First-principles data

Experiment gives Sr3Cu2Sc2O5S2 (I4/mmm) an optical gap of 3.1 eV (polycrystal, direct, bulk sample). At the BEEF-vdW level, Sr$_3$Cu$_2$Sc$_2$O$_5$S$_2$ (I4/mmm) shows a calculated E$_g$ (direct) of 1.77 eV.

In the lab, Fe2P (P-62m) shows an ordered moment of 1.7 μB (single crystal, for Fe, 77 K, polarized neutron diffraction at liquid-nitrogen temperature). According to LDA, hexagonal Fe$_2$P has a spin moment of iron of 1.13 Bohr magnetons.

Experiment gives CaZrO3 (Pnma) a Young's modulus of 180 GPa (ceramic). At the rVV10 level, lakargiite (CaZrO$_3$) shows an aggregate shear modulus of 86.9 GPa, an isotropic modulus of elasticity E of 219 GPa, an isotropic Poisson's ratio of 0.262, a single-crystal elastic constant C11 of 291 GPa, a single-crystal elastic constant C12 of 86.8 GPa and a single-crystal elastic constant C13 of 110 GPa.

At the RPBE level, Fe$_4$O$_5$ (Cmcm) shows a single-crystal elastic constant C33 of 200 GPa, a single-crystal elastic constant C44 of 52.3 GPa and a single-crystal elastic constant C66 of 50.9 GPa.

At the r2SCAN+D3 level, anglesite (PbSO$_4$) shows a volume of 13.1 A^3/atom.

In experiments on Li2Te (Fm-3m), the formation enthalpy is -355.64 kJ/mol (298.15 K). At the PBEsol level, antifluorite Li$_2$Te shows a formation energy per atom of -1.02 eV per atom.

In experiments on CsF (Fm-3m), the formation enthalpy is -553.5 kJ/mol (cubic, 298 K). According to BEEF-vdW, B1 CsF has a formation energy per atom of -2.79 eV per atom.

As measured, SrO (Fm-3m) has a volume of 17.01 Å³/atom (diffraction). According to HSE06+D3, rock-salt SrO has a volume of 16.5 A^3/atom.